At the HISS level, CaF₆NaRb₂ [Fm-3m] (remark: doubtful: a missing or small moment may come from starting with too little spin, or none) shows a computed energy band gap of 0.00 eV. According to r²SCAN, Ga₂InNaS₄ [I4/m] has a hole effective mass mh* harmonically averaged over directions of 1.677 m_0 and a maximum zone-centre vibrational frequency of the computational cell of 382.7 1/cm. At the HSE06 level, infinite-layer LaNiO₂ ((100) biaxial strain, ε = -2%) (remark: doubtful) shows a mean atomic volume of 12.8 A^3/atom. According to PET-OMat-S (machine-learned potential), EuLaPd₂Sb₂ [P-3m1] (remark: without LO-TO splitting) has a highest-frequency Γ mode without LO–TO splitting of 183 1/cm. According to PET-OMat-S (machine-learned potential), MgCd4SeTe4 [Imm2] has a G_VRH of 13.40 GPa, a Young's modulus (Voigt–Reuss–Hill average) of 35.78 GPa, a Poisson's ratio from the Hill-averaged bulk and shear moduli of 0.335, a longitudinal wave speed cL in a polycrystal of 3.257 km s⁻¹, a transverse sound velocity vt of the polycrystalline aggregate of 1.621 km s⁻¹ and a Debye temperature from elastic constants of 166.1 K. According to r2SCAN+D3(BJ), La3H2FCl6 [Cm] (remark: doubtful) has a hole effective mass mh* harmonically averaged over directions of 4.290 m_0. At the vdW-DF2 level, tantalum phosphide (TaP) [I4₁md] (-3.6% uniaxial deformation along [001]) (remark: without LO-TO splitting) shows a highest-frequency Γ mode without LO–TO splitting of 394 1/cm. In experiments on unstrained TaP (non-centrosymmetric body-centred tetragonal (NbAs type), I41md), the highest zone-centre phonon is 410.9 cm⁻¹ (single crystal, 300 K, polarized micro-Raman). At the rev-vdW-DF2 level, V6IrNi [Pm-3] shows an E_f of -0.32 eV atom⁻¹. According to PBEsol, Ag₃Al [Cmmm] (keeping the Zn₃Al lattice) (remark: doubtful) has an average Fermi velocity of 9.723 10⁵ m/s. At the PBEsol level, BrCd₂ClCs₂F₄ [I4mm] shows a G_VRH of 8.69 GPa, a Young's modulus (Voigt–Reuss–Hill average) of 23.97 GPa, a C11 of 54.58 GPa, a C12 of 24.55 GPa and a C13 of 25.62 GPa. At the PET-OMat-S (machine-learned potential) level, Pb3CdS2Se2 [R3m] shows an E_f of -0.53 eV atom⁻¹. According to MVS, AlIrLiTa [F-43m] has a hole effective mass mh* harmonically averaged over directions of 0.340 m_0. At the HSE06 level, Pb₆Te₇Zn [I4/mmm] shows a computed direct band gap of 1.181 eV. According to MS2, ordered AlAs₀.₅Sb₀.₅ [P-4m2] has a hole effective mass mh* harmonically averaged over directions of 0.248 m_0. At the PET-OMat-S (machine-learned potential) level, Ti2Ni2Cu2InAl [P-4m2] (remark: without LO-TO splitting) shows a highest-frequency Γ mode without LO–TO splitting of 312 1/cm. At the revTPSS level, Fr₂H₃Rb [I4/mmm] ((100) biaxial strain, ε = -3%) shows a strain-induced change in total energy of 4.473 meV atom⁻¹ and an avg. in-plane stress (+ = tension) of -0.714 GPa. At the PBEsol level, Ag2Al2SSe3 [C2] shows a lowest q = 0 optical phonon frequency ν_opt (minus sign if imaginary) of 23.45 1/cm. According to HSE06, zinc-blende AlAs [F-43m] (+1.5% uniaxial strain along [110]) has a computed direct band gap of 2.761 eV. Measurements on unstrained AlAs (F-43m) find a smallest direct gap of 3.02 eV. According to rVV10, V2S5 [P21/m] (remark: without LO-TO splitting) has a highest-frequency Γ mode without LO–TO splitting of 532 1/cm. At the EV93 level, BeS₂SeTeZn₃ [Amm2] shows a hole effective mass mh* harmonically averaged over directions of 0.378 m_0. According to MACE-MPA-0 (machine-learned potential), Ir2Rh3Al5 [P4/mmm] has a mean atomic volume of 13.6 A^3/atom. At the SCAN+rVV10 level, ZrTaRu2 [P4/mmm] (remark: doubtful) shows an average Fermi velocity of 3.747 10⁵ m/s. According to SCAN+rVV10, RbSTl [P3m1] has an E_f of -0.85 eV atom⁻¹. At the HSE06 level, Cu₃PtRh₂ [Amm2] shows a mean atomic volume of 13.1 A^3/atom. At the GLLB-SC level, ordered In₀.₂₅Al₀.₇₅P₀.₅As₀.₅ [P-4m2] (+2% axial strain along [110] at fixed cross-section) shows a computed direct band gap of 2.357 eV. According to mTASK, O₅P₂Rb₂S [Imm2] has a me* of 1.93 m_0. At the PBEsol level, B2 RhTi [Pm-3m] shows a near-Fermi-level density of states (DOS, window half-width ≈ 0.2 eV) of 1.406 states/eV per atom and an average Fermi velocity of 3.499 10⁵ m/s. At the RPA@r2SCAN level, Mo₃N₂ [R-3m] shows an E_f of -0.35 eV atom⁻¹. According to PBEsol, zinc hexafluorozirconate (ZnZrF₆) [R-3] has an E_f of -3.20 eV atom⁻¹. At the PET-OMat-S (machine-learned potential) level, Ba2CrSbO6 [Fm-3m] shows a mean atomic volume of 13.7 A^3/atom. At the HSE06 level, Al₅InP₆ [C222] (keeping the InAl₅As₆ lattice) shows a computed direct band gap of 2.504 eV. At the r²SCAN level, Lu₂O₁₂WY₄ [P-1] shows an ε∞ (isotropic average) of 4.264 and an isotropically averaged refractive index n(λ → ∞) of 2.065.